DFT results

With SevenNet-0 (machine-learned potential), we obtain for Co2Pd2Ni5 (C2/m, no. 12) a V/N of 12.0 Å3/atom. Calculations on NiAs-type TiSe (P63/mmc) with vdW-DF-cx yield an electronic density of states near the Fermi level (within about 0.4 eV) of 0.706 states/eV per atom. Calculations on a (110)-oriented surface of Ni4AgAl5 (P4/mmm, no. 123) (4.1 Å film) with MACE-MPA-0 (machine-learned potential) yield a surface energy γ of 1.47 J m⁻². Calculations on Cs2CuMnI6 (I4/mmm) with HSE06 yield a highest spin moment of any atom of 4.408 μ_B. With r2SCAN, we obtain for Cs2RbNa15As6 (P31m) a formation energy per atom of -0.50 eV atom⁻¹. With HSE06, we obtain for neutral S(Se) (site 2 of 2) in La4IrSe2S (P2/m, no. 10) (32-atom cell) an electronic density of states near the Fermi level (within about 0.4 eV) of 0.497 states/eV per atom. Calculations on a (110)-oriented surface of Ga2SiSe (I-42d, no. 122) (8.0 Å film) with r²SCAN+rVV10 yield an electron affinity χ of 4.13 eV. With r2SCAN, we obtain for a (100)-oriented surface of AgCd2GaO4 (I-42m, no. 121) (12.8 Å film) an electron affinity χ of 6.33 eV. With r²SCANh, we obtain for ZnCdMnNbO6 (P1, no. 1) a highest spin moment of any atom of 3.439 μ_B and an enthalpy of mixing ΔH_mix from the P1 end members Zn2MnNbO6 and Cd2MnNbO6 of 16.37 meV atom⁻¹. Calculations on HfZrIr6B (F-43m, no. 216) with MACE-MPA-0 (machine-learned potential) yield an aggregate shear-wave velocity VS of 2.803 km/s and a Debye characteristic temperature from elastic data of 379.5 K. With HSE06, we obtain for Lu(Ca) in scheelite-type calcium molybdate (1 in 8) (remark: doubtful: the run may have ended in a false, metastable or unconverged electronic or spin state) a calculated largest energy gap near the Fermi level of 4.081 eV, a calculated HOMO-LUMO energy gap ΔEHL of 0.000 eV and a highest spin moment of any atom of 0.250 μ_B. Experiment gives undoped CaMoO4 (I41/a) a band gap of 4.76 eV (single crystal, optical absorption edge). With r2SCAN, we obtain for a neutral H interstitial in MnTi2O4 (I41/amd) (28-atom cell, from the pure elements) (remark: doubtful: it includes the strain energy of another functional's geometry) a formation energy of 0.59 eV. Calculations on a (001)-oriented surface of In (indium) (P4_132, no. 213) (6.0 Å film) with WC yield a WF of 3.86 eV. When In (I4/mmm) is measured, the work function is 4.09 eV (polycrystal, photoelectric effect). Calculations on S(Se) (next to 2 Ga and 2 In) in ordered In1.5Ga1.5Se4 (R-3m, no. 166) (1 in 16) with PET-OMAD-S (machine-learned potential) yield an energy of substitution of -0.12 eV. With MS1, we obtain for a (001)-oriented surface of scheelite lutetium niobate (5.4 Å film) an ionization potential (IP) of 7.48 eV. Calculations on LaScP2 (R-3m) with PBEsol yield a cell parameter a of 3.982 Å, a c-axis length of 19.37 Å, a calculated density of 4.605 g/cm³, a mean NN distance of 2.757 Å and a shortest interatomic distance of 2.701 Å.